Simulation summary

formula & space group & case & theory & remark & result & experiment \\
\hline
pyrite-type GeN2 & Pa-3 & - & r²SCAN & - & ρ 6.509 g cm⁻³; mean nearest-neighbour distance 1.641 Å; lattice constant a 4.683 Å; average nearest-neighbor distance at the 6-coordinate Ge site 2.011 Å & a = 4.67 Å \\
CaNiAgSi2 & I-4m2 & - & PBEsol & - & enthalpy of formation -0.43 eV/atom & - \\
Te$_4$AsP$_3$Se$_2$ & Cm, no. 8 & - & r2SCAN+D3(BJ) & - & lattice constant a 19.79 Å; b 3.845 Å; length of lattice vector c 6.732 Å; ρ 5.466 g cm⁻³; mean nearest-neighbour distance 2.550 Å; cell angle beta (conventional cell) 97.34 deg & - \\
γ′-Ni$_3$Al & - & +1.2% biaxial strain in the (110) plane & SOGGA & without LO-TO splitting & top zone-centre optical mode 351 cm^-1 & - \\
Pd$_2$Sn$_3$ & P-3m1, no. 164 & - & MACE-MPA-0 (machine-learned potential) & - & elastic constant C$_{44}$ 18.64 GPa; Poisson's ratio (Voigt–Reuss–Hill average) 0.414; longitudinal sound velocity v$_l$ (polycrystalline) 3.257 km/s; aggregate shear-wave velocity V$_S$ 1.246 km/s; Debye temperature from elastic wave velocities 150.2 K & - \\
MgPbTi2O6 & Pmm2 & - & PBEsol & - & Debye temperature from elastic wave velocities 297.8 K & - \\
KLiSeO4 & F-43m & - & WC & - & V/N 19.3 Å³/atom & - \\
Ba$_2$SrInC & P4/mmm, no. 123 & - & MACE-MPA-0 (machine-learned potential) & - & frequency of the lowest Γ-point optical mode (negative values denote imaginary frequencies) 23.64 cm^-1 & - \\
chalcopyrite MgSnP$_2$ & - & - & HISS & - & frequency of the highest optical mode at Γ in the computed cell 377.9 cm^-1 & - \\
WRu$_3$Si$_4$ & R3, no. 146 & - & BEEF-vdW & - & calculated band gap E$_g$ 0.00 eV & - \\
TiAu$_5$ & Cmmm, no. 65 & - & r2SCAN+rVV10 & - & enthalpy of formation -0.18 eV/atom & - \\
InSiTe$_3$ & P-31m, no. 162 & -0.8% uniaxial strain along [1-100] & r2SCAN+D3(BJ) & without LO-TO splitting & top zone-centre optical mode 490 cm^-1 & - \\
Ba$_3$GeS$_4$O & R3m, no. 160 & - & PBEsol & - & frequency of the lowest Γ-point optical mode (negative values denote imaginary frequencies) 34.34 cm^-1 & - \\
Hf$_2$GaN & P6$_3$/mmc, no. 194 & - & PET-OMat-S (machine-learned potential) & - & V/N 15.6 Å³/atom & - \\
KInTe$_2$ & I-4m2, no. 119 & - & PBEsol & - & V/N 35.5 Å³/atom & KInTe2 (I4/mcm): volume 33.53 Å³/atom (diffraction) \\
CoCN$_2$ & P6$_3$/mmc, no. 194 & - & PBEsol & doubtful: the cells may be in different spin or electronic states, so their differences needn't come from the stated change & frequency of the highest optical mode at Γ in the computed cell 1938 cm^-1 & - \\
CaZnGeSe4 & I-4 & - & WC & doubtful & electron band mass 0.31 m_e & - \\
HfZr$_2$S$_3$Te$_3$ & Cm, no. 8 & - & rVV10 & - & calculated band gap E$_g$ 0.00 eV & - \\
YMgRh$_2$Ge$_2$ & P-3m1, no. 164 & - & BEEF-vdW & - & enthalpy of formation -0.75 eV/atom & - \\
Ca$_2$PdO$_4$ & Cmmm, no. 65 & - & vdW-DF3-opt1 & doubtful & reciprocal of the direction-averaged inverse hole effective mass 1.581 m_e & - \\
Ta$_2$NbRu & P4/mmm, no. 123 & -2.25% biaxial strain in the (100) plane & PBEsol & without LO-TO splitting & top zone-centre optical mode 270 cm^-1 & - \\
BiN$_2$F$_5$ & Immm, no. 71 & - & r2SCAN+D3(BJ) & - & electron band mass 1.51 m_e & - \\
ordered BaYAgSe$_{0.5}$S$_{2.5}$ & Cm, no. 8 & - & PBEsol & - & aggregate shear-wave velocity V$_S$ 2.376 km/s; Debye temperature from elastic wave velocities 273.2 K & - \\
Ca$_2$Zn$_3$La & P4/mmm, no. 123 & - & SCAN+rVV10 & - & DOS within ~0.2 eV of E$_F$ 0.801 states/eV per atom & - \\